First-principles data

Within PBE, Cu2ScGaO4 (P-3m1) is found to have an elastic constant C33 of 395.6 GPa, an elastic constant C44 of 24.09 GPa, a Poisson's ratio (Hill average) of 0.342, a longitudinal speed of sound in a polycrystal of 6.275 km/s, a transverse speed of sound in a polycrystal of 3.072 km/s and an elastic Debye temperature of 445.0 K.

MgZnO2 (Ima2) (+1.5% axial strain in the [010] direction) was studied in MACE-MPA-0 (machine-learned potential), where its volume equals 12.3 Å³ per atom.

Within SCAN, InAlN2 (I-42d) is found to have a computed band gap of 1.79 eV. When Al0.5In0.5N (alloy, wurtzite, P63mc) is measured, the optical gap is 2.56 eV (film, sputtered on sapphire, degenerate n-type 10^20-10^21 cm-3, Burstein-Moss shifted).

Within MACE-MPA-0+D3(BJ) (machine-learned potential), MgZn4Te5 (R3m) is found to have an elastic constant C44 of 14.49 GPa.

PbSnTe2 (P4/mmm) was studied in PBEsol (remark: without LO-TO splitting), where its highest zone-center phonon equals 87 cm⁻¹. In the lab, Pb0.5Sn0.5Te (alloy, cubic rocksalt, Fm-3m) shows a highest zone-centre phonon of 41.13 cm⁻¹ (300 K, inelastic neutron scattering).

Within PET-OMat-S (machine-learned potential), B2 PdCu is found to have a volume of 13.6 Å³ per atom. In experiments on it, the volume is 13.34 Å³/atom (diffraction).

Within PBE, CuFePCl (Pmm2) is found to have a density of states within about 0.4 eV of the Fermi level of 0.388 states/eV per atom and a largest spin moment on one atom of 2.700 μB.

NaMnP (P4/nmm) was studied in revPBE (remark: doubtful: it includes the strain energy of another functional's geometry), where its formation energy equals -0.41 eV per atom.

LiMg2 (P63/mmc) (-2% axial strain in the [0001] direction) was studied in PBEsol (remark: doubtful), where its density of states within about 0.2 eV of the Fermi level equals 0.384 states/eV per atom.

Within r2SCAN, Ba2AsVO6 (Amm2) (remark: doubtful: it includes the strain energy of another functional's geometry) is found to have a formation energy of -2.45 eV per atom.

Within HSE06@PBE, B3NP2 (P3m1) (+0.75% axial strain in the [11-20] direction) is found to have a computed band gap of 1.28 eV.

HfZrSi2O8 (I-4m2) ((110) in-plane biaxial strain of +2%) was studied in HSE06@PBE, where its computed band gap equals 6.79 eV.

Within r2SCAN, a freestanding sheet of VSe2 (fixed VS2 cell) is found to have a work function of 5.02 eV.

WMo (Cmmm) ((001) in-plane biaxial strain of -3%) was studied in PBEsol (remark: without LO-TO splitting), where its highest zone-center phonon equals 251 cm⁻¹.

A freestanding sheet of WSSe (biaxial in-plane strain ε = +0.75%) was studied in PBEsol, where its lowest optical phonon at the zone centre (negative if imaginary) equals 201.6 cm⁻¹.

Within PBEsol, Sc4InN5 (R-3m) (under +2.25% shear between [0001] and [1-100]) is found to have a mean distance to the nearest neighbour of 2.222 Å, a shortest distance from In to its first shell of neighbours of 2.259 Å and a longest distance from In to its first shell of neighbours of 2.325 Å.

Within PBE, HfZr4O10 (I4/m) ((100) in-plane biaxial strain of +1%) is found to have a lowest optical phonon at the zone centre (negative if imaginary) of 81.68 cm⁻¹.

Within LDA, BaCd2S3 (Cmmm) (remark: doubtful) is found to have a density of states within about 0.2 eV of the Fermi level of 0.136 states/eV per atom.

Within PBE+U, Ba2NiZn2F10 (C2/m) is found to have a magnetic moment of 0.00 μB per atom.

Within PET-OMat-S+D3(BJ) (machine-learned potential), pyrochlore Cd2Sb2O7 ((001) in-plane biaxial strain of -3%) is found to have an energy relative to the unstrained cell of 21.40 meV/atom and a mean in-plane stress, positive in tension of -9.336 GPa.

vacancy-ordered double perovskite Cs2PtCl6 was studied in PBEsol, where its volume equals 29.4 Å³ per atom. In the lab, Cs2PtCl6 (Fm-3m) shows a volume of 29.35 Å³/atom (diffraction).

TaNbO5 (Cmcm) was studied in PBE, where its computed band gap equals 1.38 eV.

Within PBE+D3(BJ), NaInBr4 (P3m1) (-1.5% axial strain in the [11-20] direction) (remark: doubtful: the gap is so narrow that the bands may be crossed or inverted) is found to have a computed band gap of 0.09 eV.

Na2HCl (R-3m) ((10-10) in-plane biaxial strain of -1%) was studied in PBEsol+D3(BJ), where its energy relative to the unstrained cell equals 0.566 meV/atom and its mean in-plane stress, positive in tension equals -0.514 GPa.